Simulation summary

Crystal	Space group	Case	Functional	Atomic volume [Å3/atom]	measured
InGa2PAs2	No. 119	-	r²SCAN	23.7	-
D022 titanium trialuminide	-	-	r²SCAN	15.7	-
zincblende mercury sulfide	-	-	GGA-PBEsol	25.5	volume = 25.05 Å³/atom (diffraction)
zinc-blende AlP	F-43m	-	PBE+D3	20.6	-
Sr2PdS3	No. 71	-	r²SCAN	24.0	-
InI	Cmcm	-	r²SCAN	37.8	volume = 37.35 Å³/atom (diffraction)
C	Fd-3m	at 4 GPa	LCBOP (force field)	5.6	C (Fd-3m) at ambient pressure: volume = 5.67 Å³/atom (diffraction)
defect chalcopyrite mercury thiogallate	No. 82	-	PET-MAD-S 1.6+D3(BJ) (machine-learned potential)	22.4	volume = 22.21 Å³/atom (diffraction)
wurtzite magnesium telluride	No. 186	-	PET-OMAD-S (machine-learned potential)	33.3	volume = 33.00 Å³/atom (diffraction)
zinc-blende GaAs	F-43m	-	GGA-PBEsol	22.7	volume = 22.59 Å³/atom (diffraction)
In2GaAsSb2	I-4m2	-	r²SCAN	30.8	-
fcc copper	-	under 4 GPa	MACE-MPA-0 (machine-learned potential)	11.7	Cu (Fm-3m) at ambient pressure: volume = 11.79 Å³/atom (293 K, diffraction)
AuIn2	No. 225	ε_[001] = -0.5%, uniaxial	PBE+D3(BJ)	23.8	unstrained AuIn2 (Fm-3m): volume = 22.91 Å³/atom (diffraction)
Li2PtSb	No. 216	-	r²SCAN	15.8	-
WMoCuAl5	No. 123	-	GGA-PBE	14.8	-
Li8SeO3	Pm-3m	-	GGA-PBEsol	10.3	-